[LDA] monoclinic barium carbide BaC₂ in C2/m: cell volume per atom = 21.9 Å^3/atom
[PET-MAD-S 1.6 (machine-learned potential)] trigonal AsBiRb₂Sn₂ in P3m1: cell volume per atom = 37.2 Å^3/atom
[PBEsol] monoclinic Ag₄SSe₄Si₂Te in Cm, 1 + 1 superlattice: cell volume per atom = 24.0 Å^3/atom
[r²SCAN] L12 PbPd₃: cell volume per atom = 16.9 Å^3/atom [expt.: volume = 16.16 Å³/atom (diffraction)]
[PET-OMat-S (machine-learned potential)] tetragonal BaO₃Ti in P4mm: cell volume per atom = 13.5 Å^3/atom [expt.: volume = 12.85 Å³/atom (diffraction)]
[PET-OMat-S (machine-learned potential)] trigonal AuBa₂Pt₂Sr₂Zn in P3m1, 4 + 4 superlattice: cell volume per atom = 37.2 Å^3/atom
[PBEsol] NiAs-type IrSn in P6₃/mmc: cell volume per atom = 19.2 Å^3/atom [expt.: volume = 19.05 Å³/atom (diffraction)]
[HSE06] monoclinic calcium scandium copper selenide CaScCuSe₃ in P2₁/m: cell volume per atom = 22.2 Å^3/atom
[PBEsol] orthorhombic CoIrMo₂Rh₂Ta₂ in Pmmm, 1 + 1 superlattice: cell volume per atom = 14.5 Å^3/atom
[MEAM (force field)] orthorhombic Ni-Mn-Fe compound Ni₂MnFe in Pmmm, 3 + 3 superlattice: cell volume per atom = 11.6 Å^3/atom
[PET-OMat-S (machine-learned potential)] tetragonal Fe₂GePdPtSi in P4mm, 1 + 1 superlattice: cell volume per atom = 13.7 Å^3/atom
[r2SCAN-L] NaAgCdSe2 in P3m1: cell volume per atom = 24.2 Å^3/atom
[SOGGA] tetragonal AsGe: cell volume per atom = 19.6 Å^3/atom
[PBEsol] orthorhombic Co-Ni compound Co₂Ni in Pnma: cell volume per atom = 10.4 Å^3/atom
[rigid-ion Morse (force field)] tetragonal GeO₄Sn in I4̄m2: cell volume per atom = 11.7 Å^3/atom
[PET-OMat-S (machine-learned potential)] orthorhombic Rh-Pt-Al compound RhPt₂Al₂ in Cmmm: cell volume per atom = 14.8 Å^3/atom